DFT results

Task: estimate the PBEsol result for α-TeO₂ (P4₁2₁2) (-1.2% [110] uniaxial strain).
Answer: lowest zone-centre optic mode frequency (negative when imaginary) 62.32 cm⁻¹, mean high-frequency relative permittivity 6.192 and isotropically averaged refractive index n(λ → ∞) 2.488
In experiments on unstrained TeO2 (P41212), the refractive index is 2.35. In experiments on unstrained TeO2 (alpha, tetragonal paratellurite, P41212), the electronic permittivity is 5.38 (single crystal, along c, 300 K, FT-IR reflectance).

Q: What does PBE give for InAlPAs (R3m)?
A: The lowest zone-centre optic mode frequency (negative when imaginary) is 71.00 cm⁻¹.